triclinic AgAsSe3 (P-1) by r2SCAN+rVV10 → atomic volume 26.6 A^3/atom
HfNbFe4 (F-43m) by r2SCAN meta-GGA → atomic volume 14.1 A^3/atom
hexagonal CuMgCrTe3 (copper magnesium chromium telluride) (P-6c2) by r2SCAN+rVV10 → atomic volume 24.4 A^3/atom
rhombohedral Rb2HfW3O12 (rubidium hafnium tungsten oxide) (R-3m) by r2SCAN+rVV10 → atomic volume 15.5 A^3/atom
tetragonal LaMn2Ge2 (lanthanum manganese germanide) (I4/mmm) by r2SCAN meta-GGA → atomic volume 19.7 A^3/atom
orthorhombic CsNa2LaBi2 intermetallic (Pmmn) by r2SCAN meta-GGA → atomic volume 40.8 A^3/atom
triclinic BiCrBPTe6 (P1) by r2SCAN meta-GGA → atomic volume 30.7 A^3/atom
monoclinic PtIrBr7 (platinum iridium bromide) (C2/m) by r2SCAN+rVV10 → atomic volume 26.9 A^3/atom
La2SnO4 (P212121) by r2SCAN+rVV10 → atomic volume 17.8 A^3/atom
orthorhombic V2CrNi intermetallic (Ama2) by r2SCAN meta-GGA → atomic volume 12.4 A^3/atom
triclinic Ba3HfSe5 (barium hafnium selenide) (P-1) by r2SCAN meta-GGA → atomic volume 33.0 A^3/atom
FeTe2 (C2/m) by r2SCAN+rVV10 → atomic volume 24.5 A^3/atom [experiment: FeTe2 (Pnnm): volume = 21.44 Å³/atom (diffraction)]
Cu2SnPS4F (P21), no spin by r2SCAN+rVV10 → atomic volume 18.6 A^3/atom
monoclinic Sr3V2MoGe3 (strontium vanadium molybdenum germanide) (P21/c) by r2SCAN meta-GGA → atomic volume 24.1 A^3/atom
tetragonal Ag3Sn6As (silver tin arsenide) (P4/nmm), treated as non-magnetic by r2SCAN meta-GGA → atomic volume 25.4 A^3/atom
tetragonal SrCaSc2O5 (strontium calcium scandium oxide) (P4/mmm) by r2SCAN meta-GGA → atomic volume 14.2 A^3/atom
monoclinic YRu3P4 (yttrium ruthenium phosphide) (P21/m) by r2SCAN+rVV10 → atomic volume 15.2 A^3/atom
orthorhombic Sc2Te2S (Ibca) by r2SCAN+rVV10 → atomic volume 27.4 A^3/atom
WMo4ReC6 (P-62m) by r2SCAN meta-GGA → atomic volume 10.3 A^3/atom
orthorhombic Ag3SbO3 (Cmc21) by r2SCAN+rVV10 → atomic volume 15.0 A^3/atom
triclinic NiAuO2(NO3) (P-1) by r2SCAN+rVV10 → atomic volume 11.9 A^3/atom
AlSbSiO6 (P42nm) by r2SCAN+rVV10 → atomic volume 9.3 A^3/atom
V2SiO4 (Fd-3m) by r2SCAN meta-GGA → atomic volume 9.9 A^3/atom
ThCo2 (R-3m) by r2SCAN meta-GGA → atomic volume 16.2 A^3/atom
triclinic YCu5S4 (yttrium copper sulfide) (P-1) by r2SCAN+rVV10 → atomic volume 16.5 A^3/atom
PdHfO4 (P-3m1) by r2SCAN meta-GGA → atomic volume 12.4 A^3/atom
monoclinic AgGaSnO2 (silver gallium tin oxide) (C2/m) by r2SCAN+rVV10 → atomic volume 15.6 A^3/atom
monoclinic Cu2Ru2O5 (copper ruthenium oxide) (C2) by r2SCAN meta-GGA → atomic volume 10.6 A^3/atom
cubic Co7Si (cobalt silicide) (Fm-3m) by r2SCAN meta-GGA → atomic volume 10.8 A^3/atom
tetragonal WSeF2 (P4/mbm) by r2SCAN+U+rVV10 → atomic volume 19.1 A^3/atom
orthorhombic MgInSiN3 (C2221) by r2SCAN meta-GGA → atomic volume 12.1 A^3/atom
monoclinic Ru3Ge2 (ruthenium germanide) (P21/m) by r2SCAN meta-GGA → atomic volume 13.7 A^3/atom